## tetragonal Sr₂Cu₄AuAs₃ in No. 115
HSE06 hybrid DFT results
calculated energy gap: 0.00 eV

## Rb2LiNbS4 in P-1
r2SCAN+rVV10 results
calculated energy gap: 2.63 eV

## tetragonal Ag₂SiP₂ in No. 122
HSE06 hybrid DFT results
calculated energy gap: 0.63 eV

## CuInSeS in R3m
HSE06 hybrid DFT results
calculated energy gap: 0.00 eV
expt.: CuInSeS (alloy, I-42d): band gap 1.2 eV

## painite (CaAl₉ZrO₁₅(BO₃))
HSE06 hybrid DFT results
calculated energy gap: 6.68 eV

## monoclinic Y₆PdSe₃S₂ in No. 12
HSE06 hybrid DFT results
calculated energy gap: 0.00 eV

## Dy2NiAs2 in P63/mmc
r2SCAN meta-GGA results
remark: 4f levels left out
calculated energy gap: 0.00 eV

## Sr5Si2As6 in Pbam
HSE06 hybrid DFT results
calculated energy gap: 0.22 eV

## UPS in P4/nmm
HSE06 hybrid DFT results
calculated energy gap: 0.00 eV
expt.: band gap 0 eV (metallic, no gap)

## Eu2Hf2O7 in Fd-3m
HSE06 hybrid DFT results
calculated energy gap: 2.96 eV

## monoclinic Cs₃TlGe₂O₇ in No. 15
r2SCAN meta-GGA results
calculated energy gap: 2.31 eV

## tetragonal CuIrTaO₆ in No. 102
HSE06 hybrid DFT results
calculated energy gap: 1.49 eV

## monoclinic Tl₂HfSi₂O₇ in No. 11
HSE06 hybrid DFT results
calculated energy gap: 5.00 eV

## tetragonal YCu₈Al₄ in No. 139
r2SCAN meta-GGA results
calculated energy gap: 0.00 eV

## CaSc2Pd4Ge4 in Immm
HSE06 hybrid DFT results
calculated energy gap: 0.00 eV

## orthorhombic Y₂Co₃Si₅ in No. 72
r2SCAN meta-GGA results
calculated energy gap: 0.00 eV

## Ba2BiZnO6 in Fm-3m
HSE06 hybrid DFT results
calculated energy gap: 0.00 eV

## Ag4Zn6F19 in C2
HSE06 hybrid DFT results
calculated energy gap: 0.18 eV

## orthorhombic Ag₄SnSe₄ in No. 63
HSE06 hybrid DFT results
calculated energy gap: 0.10 eV

## monoclinic Ba₃Au₃Ga in No. 12
r2SCAN meta-GGA results
calculated energy gap: 0.00 eV

## monoclinic Na₂SrNpBr₈ in No. 10
HSE06 hybrid DFT results
calculated energy gap: 2.30 eV

## K3SmEr2O6 in C2/m
HSE06 hybrid DFT results
remark: 4f levels left out
calculated energy gap: 5.48 eV

## monoclinic Cs₂LaPuS₄ in No. 10
HSE06 hybrid DFT results
calculated energy gap: 2.10 eV

## tetragonal La₆Ir₄Pd in No. 121
r2SCAN meta-GGA results
calculated energy gap: 0.00 eV